Simulation summary

formula; space group; case; method; volume [Å³/atom]; observed
GeS; #160; -0.75% biaxial strain in the (0001) plane; AM05; 19.7; unstrained GeS (Pnma): volume = 20.48 Å³/atom (diffraction)
SiGe; I-4m2; +3% uniaxial strain along [110]; GFN1-xTB (tight binding); 23.3; -
TiVO4; Pnc2; -1% uniaxial strain along [001]; GGA-PBEsol; 9.8; -
ordered InCl0.75Br0.25; #123; at 3 GPa; optB88-vdW; 26.1; -
hexagonal close-packed Lu; -; -; GGA-PBE; 29.1; volume = 29.50 Å³/atom (diffraction)
LiLaSb2; P4/nmm; -0.75% biaxial strain in the (001) plane; PET-MAD-S 1.6 (machine-learned potential); 26.6; -
MnNi3Cr8O16; #25; -; PBE+U; 10.9; -
Hf3Ta2WN6; P-6; +1.2% uniaxial strain along [1-100]; GGA-PBE; 12.0; -
Ba2SrTi3O9; #99; +2.4% biaxial strain in the (001) plane; rigid-ion Morse (force field); 12.9; -
Ge2SeTe; R-3m; -; GGA-PBE; 25.1; -
B1 ScN; -; -; r²SCAN; 11.5; volume = 11.39 Å³/atom (diffraction)
TlTi5S8; C2/m; +1.2% biaxial strain in the (001) plane; r²SCAN; 19.0; -